Simulation summary

* ordered InTe0.5Se0.5, P incorporated on the Te sublattice (P_Te) in a sheet, 25% P doping: WC (remark: doubtful) E_vac − E_CBM 5.30 eV
* GaBSb2 (11-20) (space group P3m1, #156), 6.0-Å-thick slab: PBEsol calculated energy gap 0.00 eV
* ordered In0.625Ga0.375Te (space group C2, #5): SCAN (remark: doubtful: it includes the strain energy of another functional's geometry) enthalpy of formation -0.30 eV per atom
* Hg3B2O6 (space group R-3c), sheet, 1 layer: PET-OMAD-S+D3(BJ) (machine-learned potential) cleaving energy 0.48 J m⁻²
* ordered Zr0.5Hf0.5Se2 (100) (space group I-4m2, #119), 7.9-Å-thick slab: HSE06 calculated energy gap 1.08 eV
* rock-salt InN (space group Fm-3m, #225): revPBE+D3(BJ) volume per atom 12.7 Å^3/atom; vs experiment: InN (P63mc): volume 15.39 Å³/atom (diffraction)
* GeSb2Te4 (space group R-3m), (10-11) surface, 11.0 Å film: PBEsol (remark: doubtful) slab thickness d between the centres of the outermost atoms 10.24 Å
* hafnium platinum silicide HfPtSi2 (space group Pmn2_1, #31), (100) face, 8.2-Å-thick slab: WC (remark: doubtful: it includes the strain energy of another functional's geometry) specific surface energy 1.32 J m⁻²
* V-Cr compound VCr (space group Pm-3m, #221): PW91 density of states within about 0.4 eV of the Fermi energy 0.894 states/eV per atom
* cobalt phosphide CoP (space group Pnma, #62): LDA (remark: doubtful: it includes the strain energy of another functional's geometry) enthalpy of formation -0.76 eV per atom; vs experiment: formation enthalpy -125.5 kJ/mol (MnP type, from red phosphorus)
* antifluorite Mg2Ge (111), 18.4-Å-thick slab: PET-OMAD-S (machine-learned potential) specific surface energy 0.64 J m⁻²
* ordered ZnS0.5Se0.5 (space group R3m, #160), Ga incorporated on the Zn sublattice (Ga_Zn) (next to 3 S and 1 Se), substituted fraction x = 1/14: PBEsol total spin magnetic moment of the cell 0.923 μ_B, maximum spin magnetic moment on a single atom 0.243 μ_B
* InSbTe2Se, freestanding sheet: r2SCAN (remark: doubtful) E_vac − E_CBM 4.22 eV
* Pb6S5Se (space group P-3m1, #164), Cu incorporated on the Pb sublattice (Cu_Pb) (site 3 of 3), 16.7% Cu doping: LDA calculated widest gap in the density of states around E_F 0.584 eV, calculated occupied-unoccupied gap 0.000 eV
* MnNi3Ti2O8 (space group R-3m): rigid-ion Morse (force field) B_0 162 GPa
* GeSSe, neutral S vacancy in a sheet, 36-atom cell, from the pure elements: LDA energy of formation 0.81 eV
* HfN (space group P63/mmc), (10-10) surface, 13.6 Å film: PBE average nearest-neighbor distance 2.241 Å, slab thickness d between the centres of the outermost atoms 12.32 Å, shortest interatomic distance d_min 2.185 Å
* titanium vanadium silicide TiVSi4 (space group P2/c, #13), (001) face, 8.1-Å-thick slab: revPBE density of states within about 0.2 eV of the Fermi energy 0.625 states/eV per atom
* Na3LiV4O12 (space group C2): SCAN (remark: doubtful: it includes the strain energy of another functional's geometry) enthalpy of formation -2.57 eV per atom
* ε-GaTe, Br incorporated on the Te sublattice (Br_Te) (site 1 of 2), substituted fraction x = 1/16: r²SCAN+D3(BJ) substitutional energy 0.54 eV
* Bi4Sb2Te9, neutral Sb vacancy (V_Sb) in a sheet, 30-atom supercell: r2SCAN (remark: doubtful: the cell, or its vacuum, may be too small for this result) mean radial shift ⟨Δr⟩ of the defect's first neighbours (negative if inward) 0.261 Å, maximum host-atom displacement 0.911 Å
* GaAl3PAs3 (space group Cm), (010) surface, 8.0 Å film: HSE06@PBE calculated minimum vertical band gap 2.209 eV
* corundum V2O3 (space group R-3c), (0001) surface, 9.5 Å film: r²SCAN+D3(BJ)-ATM (remark: doubtful: the result may owe much to the strain of another method's geometry) net magnetization 0.63 μB/atom
* Cd5MgS5Se (10-10) (space group P31m, #157), 6.2-Å-thick slab: CHGNet 0.3.0 (machine-learned potential) specific surface energy 0.20 J m⁻²